Computed values

Compound; Symmetry; Case; experimental value; Theory; Remark; Result
Ga4PAsSb2; Amm2, No. 38; -; -; r2SCAN meta-GGA; -; "absorption edge at α = 10 μm⁻¹ 1.747 eV; optical reflectance for 589 nm light 38.78 %; n at 589 nm 4.107; extinction coefficient k at 589 nm 0.868; n at 193 nm 1.126; extinction coefficient k at 193 nm 2.538"
IrTa2Ge2; P4/mbm, No. 127; -; -; r2SCAN meta-GGA; -; ΔEf -0.22 eV per atom
VTaSi2; R-3m, No. 166; -; -; PET-MAD-S 1.6 (machine-learned potential); -; ΔEf -0.05 eV per atom
GaAlNAs; Pmm2, No. 25; Pmm2 ordered phase, 22% dissimilar pairs; -; DFT-LDA; doubtful: it includes the strain energy of another functional's geometry; ΔEf -0.45 eV per atom
Al2Zr; P6_222, No. 180; -; -; WC; -; DOS within ~0.2 eV of EF 1.126 states/eV per atom
Pb2Mg4SSe5; P3m1; -; -; r2SCAN meta-GGA; -; ΔEf -1.13 eV per atom
Au2PtSc3; P4/mmm, No. 123; -; -; WC; -; DOS within ~0.2 eV of EF 0.730 states/eV per atom
tetragonal TiCaO3; -; ε_[110] = -1.5%, uniaxial; -; MACE-MPA-0 (machine-learned potential); -; frequency of the lowest Γ-point optical mode (negative values denote imaginary frequencies) -112.0 cm^-1
BiTe2I4; P-1, No. 2; -; -; MN12-SX; -; calculated lowest direct band-gap energy E_dir 1.159 eV
TiAl2; I41/amd; +2% biaxial strain in the (001) plane; -; MEAM (force field); -; "strain energy 8.013 meV per atom; average in-plane stress (tensile positive) 3.758 GPa"
Mn2CoGe; F-43m; -; -; SevenNet-l3i5 (machine-learned potential); -; volume 11.8 Å³ per atom
CoAlCl6; C2/m; -; -; r2SCAN+rVV10; -; volume 20.9 Å³ per atom
PdNiCuSn; Pmmm; +3.6% shear strain between [001] and [010]; -; HSE06 hybrid DFT; -; frequency of the lowest Γ-point optical mode (negative values denote imaginary frequencies) 114.1 cm^-1
Cd3Mg3Se2Te4; P3m1, No. 156; -; -; DFT (PBEsol); -; "second-order elastic constant C33 63.49 GPa; second-order elastic constant C44 11.68 GPa; Poisson's ratio (Hill) 0.353; longitudinal wave velocity of the polycrystalline aggregate 3.521 km s⁻¹; isotropic aggregate VS 1.679 km s⁻¹; Debye temperature ΘD from the average sound velocity 178.2 K"
Al2Ga5N7; Imm2, No. 44; Imm2 ordered phase, 48% dissimilar pairs; -; GFN1-xTB (tight binding); -; volume 12.7 Å³ per atom
Al5Rh2Mo; Cm, No. 8; -; -; r2SCAN meta-GGA; -; "volumetric mass density 6.265 g cm⁻³; mean nearest-neighbour (NN) spacing 2.542 Å; lattice constant a 18.08 Å; unit-cell edge length b 2.923 Å; unit cell dimension c 4.387 Å; angle β between the conventional lattice vectors a and c 93.42 degrees"
Hg3Cd2S5; R3m; -; -; r2SCAN+rVV10; -; "volumetric mass density 6.899 g cm⁻³; mean nearest-neighbour (NN) spacing 2.531 Å; lattice constant a 4.138 Å; unit cell dimension c 48.05 Å; average Hg-site bond length (3 nearest neighbors) 2.524 Å"
Ni3MgLi2H9; P-3m1, No. 164; biaxially strained by -3% in the (0001) plane; -; r2SCAN meta-GGA; -; "lattice constant a 4.456 Å; unit cell dimension c 5.765 Å; volumetric mass density 3.742 g cm⁻³; mean nearest-neighbour (NN) spacing 1.726 Å; shortest bond length from Li to its first coordination sphere 2.209 Å; longest Li bond length in the first coordination shell 2.410 Å"
In3Ag3Ni4; P2/m, No. 10; -; -; rVV10; -; DOS within ~0.2 eV of EF 0.562 states/eV per atom
Na2O; Fd-3m, No. 227; -; -; r2SCAN+rVV10; -; calculated band gap Eg 1.33 eV
GaZn3Y3La; R3m, No. 160; R3m ordered phase, 50% dissimilar pairs; -; DFT (PBEsol); -; DOS within ~0.4 eV of EF 0.849 states/eV per atom
Cu2LaCaSi4; Amm2, No. 38; -; -; DFT (PBEsol); -; volume 17.7 Å³ per atom
Hg3BeSe2Te2; Pmm2, No. 25; -; -; rSCAN; -; "optical reflectance for 589 nm light 32.16 %; n at 589 nm 3.361; extinction coefficient k at 589 nm 0.893; n at 193 nm 1.823; extinction coefficient k at 193 nm 1.925"
MnO; P63mc; -; MnO (Fm-3m): volume = 10.98 Å³/atom (diffraction); DFT (PBEsol); -; volume 13.3 Å³ per atom
Co4KRbTe4; C2/m, No. 12; spin-paired calculation; -; r2SCAN meta-GGA; -; DOS within ~0.2 eV of EF 0.756 states/eV per atom
Zn3Cd2S3Se2; R3m, No. 160; ε_[0001] = +2.4%, uniaxial; -; PBE0; -; calculated band gap Eg 2.82 eV
PbSn4SiN2; P2/m, No. 10; -; -; rev-vdW-DF2; -; DOS within ~0.2 eV of EF 0.401 states/eV per atom
Ni2Ir7; P-31m, No. 162; with the lattice vectors of Co7Ni2; -; v2-sregTM; -; DOS within ~0.2 eV of EF 0.828 states/eV per atom
AgCo7; P-6m2, No. 187; -; -; DFT (PBEsol); -; "DOS within ~0.2 eV of EF 0.744 states/eV per atom; spin polarization near the Fermi level -58.40 %; maximum spin magnetic moment on a single atom 1.636 μ_B"
CuYGeS3; P2_1/m, No. 11; -; -; PET-MAD-S 1.6 (machine-learned potential); -; volume 21.1 Å³ per atom
WVO5; C2/c, No. 15; -; -; DFT (PBEsol); -; ΔEf -2.26 eV per atom
RbMg4Sb3; P4/mmm; -; -; r2SCAN+D4; -; effective mass of electrons 0.37 m₀